Calculated properties

## CsAg2VO4 (cesium silver vanadium oxide) [I-42m]
r²SCAN shifted to the HSE06 gap results
energy at which direct absorption first reaches 1 per micrometre: 3.17 eV
calculated absorption edge offset above E_g: 0.14 eV
energy at which direct absorption first reaches 10 per micrometre: 3.99 eV
α at 589 nm (direct transitions only): 0.00 per μm
ideal PCE at 0.5 μm absorber thickness (direct transitions only): 2.7 %

## MnPd14Sn intermetallic [P4/mmm]
DFT-r2SCAN results
DOS at E_F: 1.00 per eV per atom

## YScGa4 intermetallic [Immm]
DFT-r2SCAN results
bulk modulus B_0: 82 GPa

## Np2Be4AlSi3 (neptunium beryllium aluminum silicide) [P-4m2]
DFT-r2SCAN results
Im ε_inter at ħω = 0.5 eV: 48
Im ε_inter at ħω = 0.75 eV: 38
Im ε_inter at ħω = 1 eV: 29
Im ε_inter at ħω = 1.25 eV: 26
Im ε_inter at ħω = 1.5 eV: 23
Im ε_inter at ħω = 2 eV: 18

## Sc4Ni2RhZn intermetallic [R-3m]
DFT-r2SCAN results
shear elastic modulus: 49.4 GPa
Young's modulus (Y): 129 GPa
Poisson's ratio ν: 0.31
ρ: 5.83 g/cc
bulk modulus of elasticity: 112 GPa
A^U: 0.01

## NiCuAs2 (nickel copper arsenide) [P-3m1]
DFT-r2SCAN results
Ni 3d projected DOS at the Fermi level (states/eV per Ni atom): 0.32
Cu 3d projected DOS at the Fermi level (states/eV per Cu atom): 0.13
As 4s projected DOS at the Fermi level (states/eV per As atom): 0.048
As 4p projected DOS at the Fermi level (states/eV per As atom): 0.35

## Na6O5PCl [F-43m]
DFT-HSE06 results
calculated VBM–CBM gap: 4.04 eV

## CaMg5Au6 intermetallic [P2/m]
DFT-r2SCAN results
elastic constant C44: 27.9 GPa
elastic constant C55: 16.6 GPa
elastic constant C66: 40.3 GPa
elastic constant C15: -1.1 GPa
elastic constant C25: 0.8 GPa
elastic constant C35: -0.5 GPa

## Ti4CuGaN2 (titanium copper gallium nitride) [P-6m2]
DFT-r2SCAN results
DOS at E_F: 0.55 per eV per atom

## AlMg2SbO6 [R3]
DFT-r2SCAN results
elastic constant C11: 360 GPa
elastic constant C12: 127 GPa
elastic constant C13: 109 GPa
elastic constant C33: 338 GPa
elastic constant C44: 113 GPa
elastic constant C14: 10.8 GPa

## Sc2ZrRu intermetallic [Imm2]
DFT-r2SCAN results
real part of the dielectric function at 633 nm: 2.5
dielectric loss factor ε″ at 633 nm wavelength: 20

## LiYb2IrO6 (lithium ytterbium iridium oxide) [P21/c]
DFT-r2SCAN results
max. atomic-sphere spin moment m_s: 0.89 μB
total energy of the lowest non-AM ordering minus that of the lowest AM ordering: -12 meV per magnetic atom

## ordered GeSe0.5S0.5 [P21/m]
GW (G0W0 from r²SCAN) results
calculated E_g^dir: 1.72 eV
QP renormalization factor Z_VBM: 0.77
Z factor at the conduction band edge: 0.78
calculated E_g (with SOC): 1.71 eV
calculated SOC-corrected minimum direct gap: 1.71 eV
measured: GeSe0.5S0.5 (alloy, Pnma): smallest direct gap 1.38 eV (polarised absorption and photoreflectance), band gap 1.28 eV (optical absorption)

## YFe4Ge2 (yttrium iron germanide) [P42/mnm]
DFT-r2SCAN results
average QTAIM atomic volume of Y: 15.2 Å³
average QTAIM atomic volume of Fe: 13.2 Å³
average QTAIM atomic volume of Ge: 19.1 Å³

## Zr2MoZn intermetallic [P4/mmm]
DFT-r2SCAN results
mean imaginary part of the interband dielectric function from 800 to 2500 nm: 34

## Ta2OCl8 [C2/m]
r²SCAN+rVV10 shifted to the HSE06 gap results
zero-frequency electronic refractive index: 1.84
high-frequency relative permittivity: 3.38
n at 589 nm: 1.90
zero-frequency electronic birefringence Δn(0): 0.091
birefringence at 589 nm: 0.117
V_d: 19

## NiRhBi2 intermetallic [P-3m1]
DFT-r2SCAN results
real part of the dielectric function at 633 nm: -6.7
dielectric loss factor ε″ at 633 nm wavelength: 15

## Ba2Cd2P3 (barium cadmium phosphide) [C2/m]
DFT-HSE06 results
calculated VBM–CBM gap: 0.88 eV

## C4H7AgN2O3 [C2221]
r²SCAN+rVV10 results
Ag-site V_zz: -22.3 ×10²¹ V/m²
asymmetry parameter of the electric field gradient at Ag: 0.23

## triiron aluminide [I4/mmm]
DFT-r2SCAN results
average partial charge on iron by Bader partitioning: -0.47 e
average partial charge on aluminum by Bader partitioning: 1.40 e

## La2Co3RuAs4 (lanthanum cobalt ruthenium arsenide) [P-4m2]
DFT-r2SCAN results
nearest-neighbour bond length d(Co–As): 2.35 Å
nearest-neighbour bond length d(Ru–As): 2.48 Å
nearest-neighbour bond length d(La–As): 3.13 Å

## discandium trisulfide [P-3m1]
r²SCAN+rVV10 results
m_h* (ab plane): 1.5 m_0
c-axis hole effective mass: 0.54 m_0

## Rh2AlSi2 (rhodium aluminum silicide) [P-3m1]
DFT-r2SCAN results
remark: metallic, and in good metals electrons carry most of the heat
ratio of bulk to shear moduli (K/G): 2.69
speed of sound (longitudinal): 6.35 km/s
shear-wave speed c_s: 3.17 km/s
mean acoustic wave velocity: 3.55 km/s
Debye temperature: 435 K
lower limit of lattice thermal conductivity: 1.2 W/(m·K)

## Ti2VSe4 (titanium vanadium selenide) [Cm]
DFT-r2SCAN results
d ln μ/d ln V of the magnetic moment μ: 0.98
bulk modulus of elasticity: 65.7 GPa

## CsMnI3 [P63/mmc]
r²SCAN+U+rVV10 shifted to the HSE06 gap results
zero-frequency electronic refractive index: 2.00
high-frequency relative permittivity: 4.01
n at 589 nm: 2.07
zero-frequency electronic birefringence Δn(0): 0.010
birefringence at 589 nm: 0.009
V_d: 20

## Na3CrNp2S6 (sodium chromium neptunium sulfide) [C2/m]
DFT-HSE06 results
calculated VBM–CBM gap: 0.93 eV

## Ba3Fe2ScO9 (barium iron scandium oxide) [P-3m1]
r²SCAN+U results
magnetic moment on the iron atom: 3.32 μB

## Cs2CaPuBr6 [Fm-3m]
r²SCAN+U results
magnetic moment on the plutonium atom: 5.56 μB

## Y6Ag2Ge (yttrium silver germanide) [P-62m]
DFT-r2SCAN results
nearest-neighbour bond length d(Y–Ge): 2.94 Å
nearest-neighbour bond length d(Y–Ag): 3.13 Å

## CoAlOsO6 (cobalt aluminum osmium oxide) [P-31c]
r²SCAN+U results
average QTAIM atomic volume of Co: 9.0 Å³
average QTAIM atomic volume of Al: 3.1 Å³
average QTAIM atomic volume of Os: 9.4 Å³
average QTAIM atomic volume of O: 11.6 Å³

## tin hexaselenohypodiphosphate [P21/c]
r²SCAN+rVV10 results
ratio of bulk to shear moduli (K/G): 1.71
speed of sound (longitudinal): 3.00 km/s
shear-wave speed c_s: 1.72 km/s
mean acoustic wave velocity: 1.91 km/s
Debye temperature: 193 K
lower limit of lattice thermal conductivity: 0.41 W/(m·K)

## ZnCu2GeTe3S [Cm]
DFT-HSE06 results
calculated E_g^dir: 0.70 eV
calculated E_g (with SOC): 0.38 eV
calculated SOC-corrected minimum direct gap: 0.61 eV